Benchmark for B2 PtZr

Lattice constant a: measured: 3.31 Å | calculated: DFT (r2SCAN) 3.342 Å; DFT-PBEsol 3.311 Å; DFT-PBE 3.351 Å
Volume: measured: 18.13 Å³/atom (diffraction) | calculated: DFT-PBE 18.87 Å³/atom; DFT (LDA) 17.76 Å³/atom; PET-OMat-S (machine-learned potential) 18.88 Å³/atom; MACE-MPA-0 (machine-learned potential) 19 Å³/atom; PW91 18.95 Å³/atom; DFT (r2SCAN) 18.67 Å³/atom; LAK 19.34 Å³/atom; DFT-PBEsol 18.2 Å³/atom; r²SCAN+rVV10 18.49 Å³/atom; EAM (force field) 19.72 Å³/atom; revPBE 18.97 Å³/atom